Lu2MgO4 [I4/mmm], constrained to the MgSc2O4 lattice by DFT (PBE) -> calculated bandgap 3.31 eV
N2NbTa [C2/m], +1.5% equibiaxial strain in (001) by DFT (LDA) -> calculated bandgap 0.00 eV
Al2GaN3 [P3m1] by HSEsol -> calculated bandgap 4.40 eV [measured: Al2GaN3 (alloy, P63mc): band gap = 4.87 eV (film, optical transmittance and reflectance)]
C5Si4Sn [P3m1], applied [1-100]–[11-20] shear of +1.12% by DFT (r2SCAN) -> calculated bandgap 1.07 eV
titanium orthosilicate [P21/c] by DFT (r2SCAN) -> calculated bandgap 1.87 eV
B3GaN2P2 [Amm2] by DFT (PBEsol) -> calculated bandgap 0.00 eV
MoSe4W [P-6m2] by rSCAN -> calculated bandgap 0.98 eV [measured: Mo0.5W0.5Se2 (monolayer, P63/mmc): optical gap = 1.57 eV (monolayer, 300 K, photoluminescence)]
cadmium sulphide [P63mc], constrained to the CdSe lattice by DFT (LDA) -> calculated bandgap 0.73 eV [measured: unstrained CdS (wurtzite, P63mc): band gap = 2.42 eV (at Γ)]
Al3As2InPSb [Amm2], constrained to the GaAl3PSbAs2 lattice by DFT (PBE) -> calculated bandgap 0.17 eV
Co3NiPbSi [P3m1], uniaxial strain ε = -1% along [0001] by DFT (PBEsol) -> calculated bandgap 0.00 eV
Br6Cs2PbSn [P4/mmm], -1.2% equibiaxial strain in (110) by PBE+D3 -> calculated bandgap 1.09 eV
Ag4CSrTe [R3m] by r2SCAN+D4 -> calculated bandgap 0.00 eV
chalcopyrite copper gallium selenide [I-42d] by LAK -> calculated bandgap 0.89 eV [measured: band gap = 1.6 eV]
wurtzite AlSb [P63mc], +1% biaxial strain in the (11-20) plane, other dimensions held by r2SCAN+D4 -> calculated bandgap 1.35 eV [measured: unstrained AlSb (zincblende, F-43m): band gap = 1.6 eV (0 K)]
Cu2GaAlO4 [P-3m1], +1% uniaxial strain along [11-20] by GW (G0W0 from PBE) -> calculated bandgap 2.52 eV [measured: unstrained CuAl0.5Ga0.5O2 (alloy, R-3m): band gap = 2.84 eV (optical absorption)]
Cu2GaInO4 [P-3m1] by GW (G0W0 from PBEsol) -> calculated bandgap 1.43 eV